Calculated properties

- lanthanum copper oxyselenide (LaCuOSe) (P4/nmm): r2SCAN0 computed energy gap 3.7 eV; vs expt.: band gap = 2.8 eV (powder, diffuse reflectance absorption edge)
- mixed-valence perovskite CsAuBr3: HSE06+D3 computed smallest direct band-gap energy E$_{g}$,dir 1.05 eV; vs expt.: band gap = 1.6 eV